Simulation summary

| crystal | symmetry | case | method | remark | ω_max(Γ) [1/cm] | measured |
|---|---|---|---|---|---|---|
| monoclinic PtPd3GeSi3 | Pm | - | MACE-MPA-0 (machine-learned potential) | without LO-TO splitting | 326 | - |
| orthorhombic PdAg3 | Cmmm | - | PBE | without LO-TO splitting | 178 | - |
| trigonal Te | P3221 | +3.6% uniaxial strain along [0001] | PBE+D3(BJ) | without LO-TO splitting | 122 | unstrained Te (P3121): highest zone-centre phonon 141.2 cm⁻¹ (powder, Raman) |
| rhombohedral Si3V2CN4 | R-3m | - | PET-OMat-S (machine-learned potential) | without LO-TO splitting | 750 | - |
| trigonal TaSi3C4 | P3m1 | - | MACE-MPA-0 (machine-learned potential) | without LO-TO splitting | 792 | - |
| tetragonal Pb3O2Se | I4/mmm | - | PBEsol | without LO-TO splitting | 265 | - |
| hexagonal NbMoN2 | P-6m2 | at 10 GPa | MACE-MPA-0 (machine-learned potential) | without LO-TO splitting | 580 | - |
| tetragonal ordered Sn0.75Ge0.25 | P-4m2 | -2.4% biaxial strain in the (001) plane | PBE | without LO-TO splitting | 206 | - |
| rocksalt VN | Fm-3m | on the lattice of VO | PBEsol | without LO-TO splitting | 336 | - |
| rhombohedral ordered Ga0.5Al0.5P | R3m | - | PBEsol | without LO-TO splitting | 448 | - |
| orthorhombic Ba4BiAs | Cmcm | - | PET-OMAD-S (machine-learned potential) | without LO-TO splitting | 113 | - |
| Au3Cd | Pm-3m | at 6 GPa | PBE | without LO-TO splitting | 150 | - |